crystal & space group & system & measured & functional & remark & result \\
\hline
N6 Zn1 & C2, no. 5 & -1% equibiaxial strain in (001) & - & DFT (PBEsol) & - & harmonic average of the effective mass of holes over crystal directions 1.700 mₑ; strain energy E$_{s}$ 0.658 meV per atom; average in-plane stress (σ$_{xx}$ + σ$_{yy}$)/2 (tensile > 0) -0.481 GPa \\
Cd1 Pb4 S5 & I4/mmm, no. 139 & - & - & DFT (r2SCAN) & - & harmonic average of the effective mass of holes over crystal directions 0.256 mₑ \\
BaMgF4 & Cmcm & +1% uniaxial strain along [010] & - & DFT (r2SCAN) & doubtful: two programs disagree under PBEsol & harmonic average of the effective mass of holes over crystal directions 2.594 mₑ \\
C1 Na1 P1 & Cm, no. 8 & under an applied pressure of 0.5 GPa & - & HISS & doubtful & harmonic average of the effective mass of holes over crystal directions 1.553 mₑ \\
NiSeO3 & Pnma & -4.5% biaxial strain in the (001) plane & unstrained NiSeO3 (Pnma): ordered moment = 2.11 μB (for Ni, 2.3 K, neutron powder diffraction) & DFT (PBEsol) & not the ground state & harmonic average of the effective mass of holes over crystal directions 1.618 mₑ; largest atomic spin magnetic moment 1.566 μB; strain energy E$_{s}$ 26.45 meV per atom; average in-plane stress (σ$_{xx}$ + σ$_{yy}$)/2 (tensile > 0) -9.500 GPa \\
Al1 Ga1 Sb2 & P3m1, no. 156 & - & - & TM & - & harmonic average of the effective mass of holes over crystal directions 0.137 mₑ \\
anti-K2NiF4-type Ca$_{4}$Bi$_{2}$O & - & - & - & GLLB-SC & - & harmonic average of the effective mass of holes over crystal directions 0.253 mₑ \\
C$_{10}$H$_{6}$O$_{6}$ & C2/c, no. 15 & - & - & optB88-vdW & doubtful & harmonic average of the effective mass of holes over crystal directions 3.612 mₑ \\
Cl1 Cs1 F1 & I4/mmm, no. 139 & - & - & PBEsol+D3 & doubtful & harmonic average of the effective mass of holes over crystal directions 4.259 mₑ \\
Ba1 Cu1 Sc1 Se3 & Cmcm, no. 63 & - & - & DFT (PBEsol) & - & harmonic average of the effective mass of holes over crystal directions 0.380 mₑ \\
Ba1 Ca1 Mn1 O4 & Fmm2, no. 42 & - & - & DFT (r2SCAN) & doubtful & harmonic average of the effective mass of holes over crystal directions 1.348 mₑ \\
Pt4 Sb4 Zr3 & I$\bar{4}$2m, no. 121 & - & - & DFT (r2SCAN) & doubtful & harmonic average of the effective mass of holes over crystal directions 0.494 mₑ \\